DFT results

Compound & Space group & Case & observed & Theory & Remark & Theoretical band gap [eV] \\
\hline
TiGeO$_{4}$ & No. 119 & - & - & DD-RSH-CAM & - & 5.39 \\
SnSb2O6 & C2/c & - & - & HSE06 & - & 0.60 \\
magnesium cadmium zinc selenide Mg$_{2}$CdZnSe$_{4}$ & No. 111 & - & - & DSH & - & 3.29 \\
aluminum gallium selenide AlGaSe$_{5}$ & No. 82 & at 0.5 GPa & - & HSE06 & - & 2.39 \\
beta-GaSe & P63/mmc & - & band gap = 2.0 eV & GW (G₀W₀@HSE06) & - & 2.31 \\
Tl2Na2TiTe4 & C222 & - & - & HSE06 & - & 1.95 \\
cesium potassium cadmium sulfide CsKCdS$_{2}$ & No. 156 & - & - & LDA (VWN) & - & 0.48 \\
barium yttrium lutetium oxide Ba$_{4}$Y$_{3}$LuO$_{10}$ & No. 8 & -1% biaxial strain in the (010) plane & - & HSE06 & - & 4.10 \\
indium aluminum antimonide InAl$_{3}$Sb$_{4}$ & No. 25 & - & - & HISS & - & 1.82 \\
Ti2O & P42/mnm & - & - & r²SCAN & - & 0.00 \\
yttrium indium nitride Y$_{2}$InN & No. 166 & - & - & LDA & - & 0.00 \\
rutile-type ZrO$_{2}$ & - & - & ZrO2 (monoclinic, P21/c): band gap = 5.83 eV (direct) & LDA & - & 3.50 \\
Cs$_{2}$H$_{2}$S & No. 15 & - & - & HSE06 & - & 3.64 \\
HgGa$_{4}$P$_{4}$Se & No. 160 & on the lattice of HgGa4As4Se & - & GW (G₀W₀@r2SCAN) & doubtful: the k-mesh, or the interpolation on it, may be too coarse & 1.02 \\
intermetallic Ti$_{3}$Nb$_{2}$AlRu$_{6}$ & No. 12 & - & - & HSE06 & - & 0.00 \\
Ti$_{2}$SiGeO$_{8}$ & No. 119 & - & - & B3PW91 & - & 4.61 \\
scheelite SrWO4 & I41/a & +1.6% uniaxial strain along [110] & - & HSE06 & - & 6.03 \\
β-Si$_{3}$N$_{4}$ & No. 176 & - & Si3N4 (amorphous): band gap = 5.0 eV (stoichiometric) & HSE06 & - & 5.81 \\
Heusler MnFe$_{2}$Si & - & - & - & r²SCAN & - & 0.00 \\
W3Zn & Pm-3n & - & - & BEEF-vdW & - & 0.00 \\
4H-SiC & No. 186 & - & band gap = 3.26 eV (4H polytype) & GLLB-SC & - & 3.64 \\
cadmium mercury selenide Cd$_{3}$Hg$_{2}$Se$_{5}$ & No. 160 & - & - & r2SCAN+rVV10 & - & 0.18 \\
GeTe$_{2}$ & No. 92 & - & GeTe2 (phase not stated): optical gap = 0.84 eV (film, annealed at 60 °C, partly crystallised, Tauc plot) & HSE06 & - & 1.09 \\
Cu2NiI4 & I-42m & - & - & r²SCAN & doubtful: the run may have ended in a false, metastable or unconverged electronic or spin state & 0.00 \\
actinium indium sulfide AcInS$_{2}$ & No. 11 & - & - & r2SCANh & - & 2.28 \\
yttrium lanthanum silicide YLaSi$_{2}$ & No. 38 & on the lattice of CaLaSi2 & - & HSE06 & - & 0.00 \\
intermetallic TiIrCoAl & No. 216 & - & - & PBEsol & - & 0.00 \\
CdTl$_{4}$P$_{4}$S & No. 160 & - & - & HISS & - & 0.24 \\
intermetallic Cu$_{2}$Ni & No. 63 & on the lattice of Cu2Al & - & PBEsol+DMFT & - & 0.00 \\
intermetallic PtPb$_{2}$ & No. 225 & - & - & LDA+SOC & - & 0.00 \\
intermetallic TiCrNiAl & No. 216 & -1.2% uniaxial strain along [001] & - & AM05 & - & 0.00 \\
intermetallic Hg$_{2}$IrCu$_{3}$ & No. 166 & - & - & HISS & - & 0.00 \\